Compound & Symmetry & System & Theory & Remark & Result & measured \\
\hline
monoclinic RhTeS$_2$ & C2/m, no. 12 & biaxial ε$_∥$ = +1.6%, (001) plane & PET-OMat-S (machine-learned potential) & - & volume per atom 21.9 Å³/atom & - \\
tetragonal MgRuSc$_2$ & P4/mmm, no. 123 & at p = 1.5 GPa & AM05 & - & minimum optical phonon frequency ω$_{min}$ at the Γ point (imaginary modes negative) 141.0 1/cm & - \\
triclinic InAgGeTeS$_3$ & P1, no. 1 & - & DFT-PBEsol & - & VRH shear modulus G 14.23 GPa; Hill Young's modulus E$_H$ 37.19 GPa; max. Γ phonon freq. (computed cell) 364.3 1/cm; formation energy referenced to the I$\bar{4}$ phases of AgInGeS$_4$ and AgInGeTe$_4$ 10.60 meV per atom; Poisson's ratio (Voigt–Reuss–Hill average) 0.306; v$_L$ (polycrystal) 3.286 km s⁻¹ & - \\
tetragonal MnBaPF & P4/nmm, no. 129 & - & HISS & without LO-TO splitting & maximum zone-center phonon frequency (no LO-TO splitting) 320 1/cm & - \\
tetragonal Pt$_2$TiYCa & I$\bar{4}$m2, no. 119 & - & DFT-PBEsol & - & ΔH$_f$ -0.73 eV per atom & - \\
orthorhombic Ga$_4$PAsSb$_2$ & Pmm2, no. 25 & - & HISS+SOC & - & calculated bandgap energy 0.87 eV & - \\
tetragonal Ni$_8$MoCr & P4/m, no. 83 & - & DFT-PBEsol & - & v$_L$ (polycrystal) 6.486 km s⁻¹; polycrystalline transverse sound velocity 3.405 km s⁻¹; Debye temperature from elastic wave velocities 512.5 K & - \\
Zr2Ta2C3Si & Imm2 & - & BEEF-vdW & - & calculated bandgap energy 0.00 eV & - \\
tetragonal Sn$_2$Co & I4/mcm, no. 140 & -3% [110] uniaxial strain & SG4 & - & volume per atom 17.4 Å³/atom & unstrained Sn2Co (I4/mcm): volume = 18.42 Å³/atom (diffraction) \\
hexagonal AlCaSbO & P6$_3$mc, no. 186 & - & DFT (r2SCAN) & - & minimum optical phonon frequency ω$_{min}$ at the Γ point (imaginary modes negative) 57.45 1/cm; mean κ$_{lat}$ (T = 300 K) 3.649 W/m·K; phonon thermal conductivity perpendicular to the c-axis at 300 K 3.811 W/m·K; lattice thermal conductivity κ$_L$ along c at 300 K 3.325 W/m·K; directionally averaged lattice thermal conductivity at 300 K without isotope scattering 3.663 W/m·K & - \\
trigonal Sn$_3$SSe$_2$Te$_3$ & P3m1, no. 156 & lattice parameters set to Pt$_3$SSe$_2$Te$_3$ values & r2SCAN+rVV10 & doubtful & D(E) averaged from about 0.2 eV below to about 0.2 eV above E$_F$ 0.311 states/eV per atom & - \\
cubic Al$_2$Pd & Fm$\bar{3}$m, no. 225 & - & r2SCAN+rVV10 & doubtful & D(E) averaged from about 0.4 eV below to about 0.4 eV above E$_F$ 0.315 states/eV per atom & - \\
trigonal In$_3$Pd$_2$ & P$\bar{3}$m1, no. 164 & biaxial ε$_∥$ = -2.4%, (0001) plane & DFT (r2SCAN) & doubtful: the k-mesh, or the interpolation on it, may be too coarse; without LO-TO splitting & maximum zone-center phonon frequency (no LO-TO splitting) 190 1/cm & - \\
tetragonal CuTi$_2$ZrN & P4/mmm, no. 123 & - & hybrid DFT (HSE06) & - & bulk modulus 175 GPa & - \\
tetragonal AlAu$_2$Pd$_2$ & I4/mmm, no. 139 & - & DFT-PBEsol & without LO-TO splitting & maximum zone-center phonon frequency (no LO-TO splitting) 326 1/cm & - \\
hexagonal Al$_3$Mo & P6$_3$/mmc, no. 194 & - & DFT (LDA) & doubtful: it includes the strain energy of another functional's geometry & ΔH$_f$ -0.14 eV per atom & - \\
hexagonal ScP$_2$ & P6/mmm, no. 191 & - & DFT-PBEsol & - & density ρ 3.666 g/cm^3; average nearest-neighbor distance 2.517 angstrom; a-axis length 4.034 angstrom; unit cell dimension c 3.436 angstrom; mean P-site bond distance (CN = 3) 2.329 angstrom & - \\
hexagonal Ti$_2$Ge & P$\bar{6}$2m, no. 189 & - & vdW-DF2 & - & ΔH$_f$ -0.42 eV per atom & - \\
monoclinic BeMgCd$_4$Se$_5$Te & Cm, no. 8 & - & DFT-PBEsol & - & polycrystalline transverse sound velocity 1.785 km s⁻¹; Debye temperature from elastic wave velocities 200.0 K & - \\
tetragonal Cu$_2$ScLaO$_2$Te$_2$ & P4mm, no. 99 & - & DFT (r2SCAN) & - & calculated bandgap energy 0.53 eV & - \\
orthorhombic Al$_2$InNP$_2$ & Imm2, no. 44 & - & PET-OMat-S (machine-learned potential) & - & ΔH$_f$ -0.55 eV per atom & - \\
cubic GaRhFeZr & F$\bar{4}$3m, no. 216 & at p = 12 GPa & DFT (LDA) & - & D(E) averaged from about 0.2 eV below to about 0.2 eV above E$_F$ 0.150 states/eV per atom; mean magnitude of the group velocity on the Fermi surface 3.060 10⁵ m/s & - \\
orthorhombic GaAl$_3$W$_4$Zr$_4$ & Amm2, no. 38 & - & SOGGA11 & - & volume per atom 18.6 Å³/atom & - \\
Cu3AsTe2Se2 & C2 & - & DFT (r2SCAN) & - & density ρ 5.902 g/cm^3; average nearest-neighbor distance 2.437 angstrom; a-axis length 12.79 angstrom; b lattice parameter 5.775 angstrom; unit cell dimension c 5.778 angstrom; conventional-cell β 116.5 deg & - \\
monoclinic NiCo$_2$Si$_3$P$_6$ & C2, no. 5 & - & DFT (r2SCAN) & - & D(E) averaged from about 0.4 eV below to about 0.4 eV above E$_F$ 0.461 states/eV per atom; max. Γ phonon freq. (computed cell) 524.8 1/cm; formation energy referenced to the P$\bar{4}$m2 phases of NiSiP$_2$ and CoSiP$_2$ 2.555 meV per atom & - \\
BaInFeF₆ & P3m1 & - & r2SCAN-L & - & calculated bandgap energy 0.62 eV & - \\
orthorhombic NiNbTa & Fmmm, no. 69 & - & DFT-PBEsol & - & minimum optical phonon frequency ω$_{min}$ at the Γ point (imaginary modes negative) 82.83 1/cm; λ$_{ep}$ 0.761; electron mean free path λ (300 K) 1.867 nm & - \\
Zr4CdAg & P4/mmm & - & hybrid DFT (HSE06) & - & volume per atom 22.0 Å³/atom & - \\
Cd4HgTe5 & R3m & - & PET-MAD-S 1.6+D3(BJ) (machine-learned potential) & - & volume per atom 34.6 Å³/atom & - \\
tetragonal Zr$_2$MgSi & P4/mmm, no. 123 & lattice parameters set to MgZr$_2$Ga values & DFT (r2SCAN) & - & D(E) averaged from about 0.2 eV below to about 0.2 eV above E$_F$ 0.849 states/eV per atom; mean magnitude of the group velocity on the Fermi surface 3.689 10⁵ m/s; direction-averaged ω$_p$ 4.723 eV; ω$_p$ (basal plane) 4.860 eV; c-axis Drude plasma frequency 4.435 eV; direction-averaged ρλ 10.29 10⁻¹⁶ Ω m² & - \\
Al2PBi & I-42d & - & PET-OMat-S (machine-learned potential) & - & VRH shear modulus G 32.24 GPa; Hill Young's modulus E$_H$ 81.11 GPa; elastic stiffness constant C$_{11}$ 85.26 GPa; elastic stiffness constant C$_{12}$ 39.90 GPa; elastic stiffness constant C$_{13}$ 41.74 GPa; elastic stiffness constant C$_{33}$ 84.93 GPa & - \\
cubic Mo$_4$TaSc & F$\bar{4}$3m, no. 216 & - & SCAN & - & ΔH$_f$ -0.01 eV per atom & - \\